Computed values

GGA-PBE gives tetragonal AlGaLu6C2 in No. 123 (remark: doubtful) a density of electronic states g(E) within roughly 0.2 eV on either side of the Fermi level of 0.158 states/eV per atom. MS2 predicts that cubic Cd3Nb2P4 in No. 215 has a density of electronic states g(E) within roughly 0.2 eV on either side of the Fermi level of 0.639 states/eV per atom. GGA-PBEsol predicts that trigonal NiCo2Si6 in No. 164 (-1.2% equibiaxial strain in (0001)) has a density of electronic states g(E) within roughly 0.2 eV on either side of the Fermi level of 0.236 states/eV per atom and an average in-plane stress (σxx + σyy)/2 (tensile > 0) of -4.348 GPa. GGA-PBE predicts that a sheet of TaSnS4 (remark: doubtful) has a density of electronic states g(E) within roughly 0.2 eV on either side of the Fermi level of 0.215 states/eV per atom. RPBE predicts that a nanosheet of TiSSe has a density of electronic states g(E) within roughly 0.2 eV on either side of the Fermi level of 0.194 states/eV per atom. GGA-PBE predicts that orthorhombic AlAg in No. 65 has a density of electronic states g(E) within roughly 0.2 eV on either side of the Fermi level of 0.283 states/eV per atom and a Fermi velocity averaged over the Fermi surface of 10.71 10⁵ m/s. GGA-PBEsol gives cubic AuTi in No. 221 (in the unit cell of TiPd) a density of electronic states g(E) within roughly 0.2 eV on either side of the Fermi level of 1.495 states/eV per atom, a Fermi velocity averaged over the Fermi surface of 3.016 10⁵ m/s, a spin polarization near the Fermi level of 11.85 % and a highest spin magnetic moment among all atomic sites of 0.218 Bohr magnetons. Measurements on AuTi (Pmma) find an ordered moment of 0.15 μB (for Ti, at 2 K, by neutron diffraction, on a polycrystal). DFT-LDA gives C15 Laves phase Pd2Ba in No. 227 (remark: doubtful) a density of electronic states g(E) within roughly 0.2 eV on either side of the Fermi level of 0.232 states/eV per atom. GGA-PBEsol predicts that orthorhombic SnIn3Au4 in No. 25 (+3% equibiaxial strain in (010)) (remark: doubtful: the k-mesh, or the interpolation on it, may be too coarse) has a density of electronic states g(E) within roughly 0.2 eV on either side of the Fermi level of 0.322 states/eV per atom. TPSS gives orthorhombic Pd3CoB2 in No. 42 a density of electronic states g(E) within roughly 0.2 eV on either side of the Fermi level of 0.698 states/eV per atom and a highest spin magnetic moment among all atomic sites of 0.005 Bohr magnetons. DFT-LDA gives simple cubic antimony (at 2 GPa) (remark: doubtful) a density of electronic states g(E) within roughly 0.2 eV on either side of the Fermi level of 0.484 states/eV per atom. LAK predicts that cubic AlRuCo in No. 216 (in the unit cell of CoCuAl) has a density of electronic states g(E) within roughly 0.2 eV on either side of the Fermi level of 0.581 states/eV per atom, a Fermi velocity averaged over the Fermi surface of 4.947 10⁵ m/s, a spin polarization near the Fermi level of -49.91 % and a highest spin magnetic moment among all atomic sites of 2.047 Bohr magnetons. GGA-PBEsol predicts that rhombohedral GaBSb2 in No. 160 has a density of electronic states g(E) within roughly 0.2 eV on either side of the Fermi level of 0.067 states/eV per atom. PBE+U gives tetragonal CdCaO2 in No. 123 a density of electronic states g(E) within roughly 0.2 eV on either side of the Fermi level of 0.091 states/eV per atom. DFT-LDA gives trigonal Al2CaGe2 in No. 164 (in the unit cell of CaAl2Si2) a density of electronic states g(E) within roughly 0.2 eV on either side of the Fermi level of 0.119 states/eV per atom. GGA-PBE gives NiAl5 in C2/m (-3% uniaxial strain along [100]) a density of electronic states g(E) within roughly 0.2 eV on either side of the Fermi level of 0.353 states/eV per atom, a total energy per atom referenced to zero strain of 3.723 meV/atom and an axial stress under uniaxial loading (tensile positive) of -2.934 GPa. DFT-LDA gives WRhCd2 in Fm-3m a density of electronic states g(E) within roughly 0.2 eV on either side of the Fermi level of 1.986 states/eV per atom and a Fermi velocity averaged over the Fermi surface of 1.536 10⁵ m/s. GGA-PBEsol predicts that MnPtPdNi in Pmmm has a density of electronic states g(E) within roughly 0.2 eV on either side of the Fermi level of 0.947 states/eV per atom, a Fermi velocity averaged over the Fermi surface of 3.083 10⁵ m/s, a spin polarization near the Fermi level of 7.07 % and a highest spin magnetic moment among all atomic sites of 3.414 Bohr magnetons. AM05 gives rhombohedral MoV3O6 in No. 146 (uniaxial strain ε = +2.4% along [0001]) (remark: doubtful) a density of electronic states g(E) within roughly 0.2 eV on either side of the Fermi level of 0.314 states/eV per atom and a spin polarization near the Fermi level of 37.63 %. DFT-LDA predicts that monoclinic Sn2Au2Ag3Pd in No. 6 (+1% equibiaxial strain in (010)) has a density of electronic states g(E) within roughly 0.2 eV on either side of the Fermi level of 0.299 states/eV per atom. LAK gives tetragonal CdPbS2 in No. 123 (in the unit cell of PbCdSe2) a density of electronic states g(E) within roughly 0.2 eV on either side of the Fermi level of 0.068 states/eV per atom. DFT-LDA predicts that cubic Ga4SbN3 in No. 215 (remark: doubtful) has a density of electronic states g(E) within roughly 0.2 eV on either side of the Fermi level of 0.243 states/eV per atom. r²SCAN gives C54 titanium disilicide (uniaxial strain ε = -0.75% along [100]) a density of electronic states g(E) within roughly 0.2 eV on either side of the Fermi level of 0.353 states/eV per atom. r²SCAN predicts that EuIn2SiGe in I4mm (remark: doubtful) has a density of electronic states g(E) within roughly 0.2 eV on either side of the Fermi level of 0.496 states/eV per atom and a spin polarization near the Fermi level of 24.72 %. TPSS predicts that ZrZnSi in P-62m has a density of electronic states g(E) within roughly 0.2 eV on either side of the Fermi level of 0.301 states/eV per atom. DFT-LDA predicts that rhombohedral CuCo6 in No. 166 has a density of electronic states g(E) within roughly 0.2 eV on either side of the Fermi level of 1.071 states/eV per atom, a spin polarization near the Fermi level of -64.31 % and a highest spin magnetic moment among all atomic sites of 1.553 Bohr magnetons. GGA-PBE gives monoclinic PdPtSi2 in No. 11 (under biaxial strain of -3% in the (010) plane, other dimensions fixed) a density of electronic states g(E) within roughly 0.2 eV on either side of the Fermi level of 0.204 states/eV per atom. PW91 predicts that orthorhombic MoTa in No. 65 (+1.5% equibiaxial strain in (100)) has a density of electronic states g(E) within roughly 0.2 eV on either side of the Fermi level of 0.740 states/eV per atom and a Fermi velocity averaged over the Fermi surface of 6.427 10⁵ m/s. DFT-LDA predicts that orthorhombic NiPdSi2 in No. 31 (-3.6% equibiaxial strain in (010)) has a density of electronic states g(E) within roughly 0.2 eV on either side of the Fermi level of 0.282 states/eV per atom. GGA-PBE gives orthorhombic Zn3Ag3Ge2 in No. 25 (+0.8% equibiaxial strain in (001)) a density of electronic states g(E) within roughly 0.2 eV on either side of the Fermi level of 0.357 states/eV per atom, a total energy per atom referenced to zero strain of 0.545 meV/atom and an average in-plane stress (σxx + σyy)/2 (tensile > 0) of 0.552 GPa. r2SCAN+rVV10 predicts that PbSiBi2 in R3m has a density of electronic states g(E) within roughly 0.2 eV on either side of the Fermi level of 0.482 states/eV per atom and a Fermi velocity averaged over the Fermi surface of 6.552 10⁵ m/s. r²SCAN predicts that tetragonal Ru2BiKO6 in No. 123 has a density of electronic states g(E) within roughly 0.2 eV on either side of the Fermi level of 0.438 states/eV per atom.